formula  symmetry  system  method  remark  result  experimental value
V4N3  I4/mmm  -  hybrid DFT (HSE06)  -  computed energy gap 0.00 eV  -
VMo2  I4/mmm  -  optB88-vdW  -  mean density of states in a window of roughly ±0.2 eV centred on EF 0.571 states/eV per atom; Fermi-surface average of vF 6.511 10⁵ m/s  -
CaNi4GeP2  P4/mmm  -  DFT (r2SCAN)  -  300 K lattice-scattering resistivity in the basal plane 18.33 μΩ-cm; 300 K lattice-scattering resistivity along c 30.28 μΩ-cm; electron-phonon coupling parameter 0.352; electron mean free path λ (300 K) 6.405 nm  -
HfSnS2Te2  P3m1  -  r2SCAN+D3(BJ)  without LO-TO splitting  highest-frequency Γ mode without LO–TO splitting 320 1/cm  -
silicon carbide  Imm2  -  DFT (r2SCAN)  -  lattice parameter a 3.092 angstrom; lattice parameter b 9.389 angstrom; lattice parameter c 4.500 angstrom; mass per unit volume 3.058 g/cc; average nearest-neighbor distance ⟨dNN⟩ 1.767 angstrom; min. C–1NN distance 1.622 angstrom  SiC (phase not stated): density 3.2 g/cm³ (fiber)
ordered Sc0.25Ga0.25Al0.5N  P3m1  -  PET-OMat-S (machine-learned potential)  -  K0 165 GPa  -
SnCSi6  Pmm2  -  DFT (LDA)  -  V/N 17.8 A^3/atom  -
YSc6GaN8  Cmmm  -  SCAN0  -  computed lowest direct band-gap energy E_dir 2.245 eV  -
AgAuAl2O4  P-6m2  [0001] axis strained uniaxially by +3%  hybrid DFT (HSE06)  -  computed energy gap 1.30 eV  -
cesium iodate  R3m  -  AFQMC  -  cohesive energy (E_coh) 3.115 eV/atom  -
SrRuGa3  I4mm  -  OFR2  -  ΔHf -0.33 eV/atom  -
half-Heusler titanium cobalt antimonide  F-43m  [110] axis strained uniaxially by -3%  optB88-vdW  -  V/N 16.8 A^3/atom  -
TaPdSi  P-62m  -  DFT-PBEsol  -  V/N 14.8 A^3/atom  -
KFeO6Cl  P312  -  hybrid DFT (HSE06)  -  maximum spin magnetic moment on a single atom 1.825 μB  -
AlB  R3m  -  hybrid DFT (HSE06)  -  V/N 11.1 A^3/atom  -
Ca2Rh2Ag  C2/m  -  DFT-PBEsol  -  computed energy gap 0.00 eV  -
RuFeO3  Amm2  -  optB88-vdW  not the ground state  total magnetic moment per atom 0.61 μ_B/atom  -
B7P2As3Sb2  R3m  +1.2% biaxial strain in the (11-20) plane  CAM-B3LYP  -  computed lowest direct band-gap energy E_dir 4.784 eV; E_strain 4.588 meV/atom; average in-plane stress (tensile positive) 4.208 GPa  -
phosphorus  P2/m  +1% axial strain along [010] at fixed cross-section  rVV10  without LO-TO splitting  highest-frequency Γ mode without LO–TO splitting 442 1/cm  unstrained P (orthorhombic A17 black phosphorus, Cmce): highest zone-centre phonon 467 cm⁻¹ (Raman)
MgB2C2  Pnnm  +5.4% shear strain between [010] and [001]  r2SCAN+D3(BJ)-ATM  without LO-TO splitting  highest-frequency Γ mode without LO–TO splitting 1173 1/cm  -
NaGaGeSe2S2  C2  -  hybrid DFT (HSE06)  -  ΔHf -0.74 eV/atom  -
VAu  P4/nmm  under 16 GPa  DFT (LDA)  -  total magnetic moment per atom 0.00 μ_B/atom  -
TiMo7  Im-3m  -  DFT-PBEsol  -  V/N 15.3 A^3/atom  -
NiPd3O4  Fmmm  -  DFT-PBEsol  -  mean density of states in a window of roughly ±0.4 eV centred on EF 0.374 states/eV per atom; G_VRH 40.18 GPa; Young's modulus (Voigt–Reuss–Hill average) 112.6 GPa; highest zone-center phonon frequency of the computed cell 616.5 1/cm; enthalpy of mixing ΔH_mix from the P42/mmc end members PdO and NiO 10.36 meV/atom; Hill-averaged Poisson ratio 0.401  -